crystal	space group	case	method	V/N [Å^3/atom]	experimental value
trigonal Lu1 N3 Zr2	P-3m1, No. 164	-	r²SCAN	12.4	-
trigonal Pb1 S1 Se3 Zn3	P3m1, No. 156	-	MACE-MPA-0 (machine-learned potential)	26.0	-
wurtzite SiC	-	-	mBEEF	10.2	volume 10.34 Å³/atom (diffraction)
Sr2Zn2GeSn	P-6m2	-	PET-OMat-S (machine-learned potential)	27.0	-
tetragonal ordered ZnSe<sub>0.8</sub>Te<sub>0.2</sub>	I-4m2, No. 119	(100)-plane biaxial strain: -1%	HSE	24.0	-
trigonal Hf1 I6 Ru1	P-31m, No. 162	(0001)-plane biaxial strain: -1.5%	rVV10	34.9	-
tetragonal Se1 Ta2	P4/nmm, No. 129	(001)-plane biaxial strain: +3%	LDA	18.6	unstrained Se1 Ta2 (P4/nmm): volume 18.67 Å³/atom (diffraction)
B2 PdCu	-	(111)-plane biaxial strain: -1.5%	r²SCAN	13.0	unstrained PdCu (Pm-3m): volume 13.34 Å³/atom (diffraction)
tetragonal Cd1 Hg1 Mg1 Se4 Zn1	I-4, No. 82	-	MACE-MPA-0 (machine-learned potential)	27.9	-
In2Al3As2Sb3	R3m	-	GGA-PBEsol	28.7	-
monoclinic As1 In6 P4 Sb1	Cm, No. 8	-	SevenNet-0 (machine-learned potential)	28.4	-
rhombohedral S1 Se1 Sn4 Te2	R3m, No. 160	-	GGA-PBEsol	27.8	-
Hg4At3Br5	Cm	-	PET-MAD-S 1.6+D3(BJ) (machine-learned potential)	35.9	-
monoclinic Ag2 Cd1 S3 Se1 Sn1	Cm, No. 8	-	r²SCAN	25.4	-
monoclinic ordered PtSi<sub>0.25</sub>Ge<sub>0.75</sub>	Pm, No. 6	-	r²SCAN+SOC	16.1	-
cubic Al1 Ir1 Mg1 Zr1	F-43m, No. 216	-	SG4	16.3	-
orthorhombic ordered In<sub>0.75</sub>Ga<sub>0.25</sub>As	Amm2, No. 38	-	PET-OMAD-S (machine-learned potential)	28.4	-
orthorhombic Al2 Ru1	Fddd, No. 70	(001)-plane biaxial strain: -3%	GGA-PBEsol	13.2	-
trigonal Bi1 Cl6 Li1	P312, No. 149	-	PET-MAD-S 1.6 (machine-learned potential)	25.3	-
rhombohedral Be1 Hg4 S1 Se4	R3m, No. 160	-	HSE	26.2	-
tetragonal Mg1 Se2	I4/mcm, No. 140	-	PET-MAD-S 1.6 (machine-learned potential)	20.7	-
trigonal Ni2 Sn3	P-3m1, No. 164	-	vdW-DF2	22.5	-
trigonal Cl6 Mn2 Sr1	P-31m, No. 162	-	GGA-PBEsol	24.9	-
tetragonal In2 Zn1 Zr1	I4/mmm, No. 139	-	PET-OMat-S (machine-learned potential)	21.1	-